NaBiZr₂O₆ (space group C2/m); GGA-PBEsol (remark: doubtful: it includes the strain energy of another functional's geometry); formation enthalpy: -2.56 eV/atom
Fe₆Co₃PdNi₂ (space group Cmmm); DFT-LDA (remark: doubtful: it includes the strain energy of another functional's geometry); formation enthalpy: 0.05 eV/atom
TiMo₃C₂N₂ (space group P-3m1); PET-OMAD-S (machine-learned potential); formation enthalpy: -0.55 eV/atom
PtSeTe (space group P3m1), sheet, 1 layer; r²SCAN (remark: doubtful: it includes the strain energy of another functional's geometry); formation enthalpy: -0.39 eV/atom
LuGaO₃ (space group R3c); GGA-PBE; formation enthalpy: -2.62 eV/atom
Mg₃STe₂ (space group P3m1); r²SCAN (remark: doubtful: it includes the strain energy of another functional's geometry); formation enthalpy: -1.19 eV/atom
TaMnFe₄ (space group P6₃mc); RPBE (remark: doubtful: it includes the strain energy of another functional's geometry); formation enthalpy: -0.03 eV/atom
CuCdHf2O6 (space group R3); revPBE (remark: doubtful: it includes the strain energy of another functional's geometry); formation enthalpy: -2.13 eV/atom
GaS (space group R-3m), free-standing 2D crystal, 1-layer; PBEsol+D3(BJ) (remark: doubtful: it includes the strain energy of another functional's geometry); formation enthalpy: -0.65 eV/atom
WMoSeTe₃ (space group Pm); DFT-LDA (remark: doubtful: it includes the strain energy of another functional's geometry); formation enthalpy: -0.30 eV/atom
LiNbO₃ (space group C2/m); GGA-PBEsol; formation enthalpy: -2.60 eV/atom [observed: LiNbO3 (rhombohedral, R3c): formation enthalpy = -1342 kJ/mol (powder, 298 K, oxide melt solution calorimetry with thermochemical cycle)]
MgCdSn₂O₆ (space group R3); SevenNet-l3i5+D3(BJ) (machine-learned potential); formation enthalpy: -1.84 eV/atom
SnPbSSe, free-standing 2D crystal; GGA-PBEsol; formation enthalpy: -0.40 eV/atom
Cu₄BrCl₃ (space group P-43m); r²SCAN; formation enthalpy: -0.52 eV/atom
coesite (SiO₂); SevenNet-l3i5 (machine-learned potential); formation enthalpy: -2.76 eV/atom [observed: formation enthalpy = -906.6 kJ/mol, or -3.1321 eV/atom (coesite, 298 K)]
InAl₂N₂P (space group P3m1); AM05 (remark: doubtful: it includes the strain energy of another functional's geometry); formation enthalpy: -0.45 eV/atom
Li₃AsO₄ (space group Pmn2₁); GGA-PBE; formation enthalpy: -1.95 eV/atom [observed: formation enthalpy = -1702 kJ/mol (298 K, Barin's thermochemical tables)]
In₆As₃SbP₂ (space group P31m); GGA-PBEsol; formation enthalpy: -0.16 eV/atom
BiSbBr₆ (space group C2); PET-MAD-S 1.6+D3(BJ) (machine-learned potential); formation enthalpy: -0.95 eV/atom
B2NP (space group P3m1); GGA-PBE; formation enthalpy: -0.25 eV/atom
CuSnO₂ (space group P4mm); PBEsol+D3 (remark: doubtful: it includes the strain energy of another functional's geometry); formation enthalpy: -0.82 eV/atom
BaSrBi₅Sb (space group P4/mmm); GGA-PBEsol; formation enthalpy: -0.50 eV/atom
Bi₂Se₃ (space group Pnma); PBEsol+D3 (remark: doubtful: it includes the strain energy of another functional's geometry); formation enthalpy: -0.39 eV/atom [observed: Bi2Se3 (R-3m): formation enthalpy = -145.5 kJ/mol (298.15 K, selected average of experimental determinations)]
Mg₂SiO₄ (space group Fd-3m); MACE-MPA-0 (machine-learned potential); formation enthalpy: -2.89 eV/atom [observed: formation enthalpy = -2133.2 kJ/mol (γ (spinel), 298 K, assessed from calorimetry and phase equilibria)]
B₄C (space group Cm); LAK (remark: doubtful: it includes the strain energy of another functional's geometry); formation enthalpy: -0.15 eV/atom [observed: B4C (R-3m): formation enthalpy = -71 kJ/mol (298 K)]
Fe₅Co₂Ni₃ (space group P2/m); PET-OMat-S (machine-learned potential); formation enthalpy: -0.02 eV/atom
Mg₈S₆TeSe (space group Pm); GGA-PBE (remark: doubtful: it includes the strain energy of another functional's geometry); formation enthalpy: -1.26 eV/atom
In₂GaAs₃ (space group Imm2); PW91 (remark: doubtful: it includes the strain energy of another functional's geometry); formation enthalpy: -0.27 eV/atom
Mo₃Te₄Se₂, free-standing 2D crystal; WC; formation enthalpy: -0.39 eV/atom
In₄B₂P₃As₃ (space group Cm); PET-MAD-S 1.6 (machine-learned potential); formation enthalpy: -0.13 eV/atom
SnPbSi₄C₃Ge₃ (space group Cm); r2SCAN+D3(BJ) (remark: doubtful: it includes the strain energy of another functional's geometry); formation enthalpy: 0.45 eV/atom
Cd₃Hg₃S₃TeSe₂ (space group P31m); GGA-PBEsol; formation enthalpy: -0.33 eV/atom